Calculated properties

With r2SCAN, we obtain for zinc blende magnesium telluride a computed band gap of 3.11 eV. Measurements on MgTe (F-43m) find a band gap of 3.4 eV (zincblende, direct, low temperature). Calculations on Al2PAs [R3m] (ε_biax = +1.5% in the (11-20) plane) with PBE yield a computed band gap of 1.37 eV. Calculations on silicon ditelluride (SiTe2) [P-3m1] (at the lattice parameters of VTe2) with vdW-DF-C09 yield a computed band gap of 0.00 eV. With B3PW91, we obtain for 1T-HfSe2 [P-3m1] (-0.8% biaxial strain in the (0001) plane) a computed band gap of 1.30 eV. In the lab, unstrained HfSe2 (P-3m1) shows a band gap of 1.1 eV. With PBE0@PBE, we obtain for InGaAl2O6 [Cm] (ε_biax = +0.75% in the (010) plane) a computed band gap of 5.14 eV. With PBE+D3(BJ), we obtain for SnCdO2 [P4mm] a computed band gap of 0.52 eV. With PBE, we obtain for AlIn3N4 [Pm-3m] a computed band gap of 0.35 eV. With PBE, we obtain for LaHfNO2 [Pmma] a computed band gap of 1.25 eV. Experiment gives LaHfNO2 (Pnma) a band gap of 3.35 eV.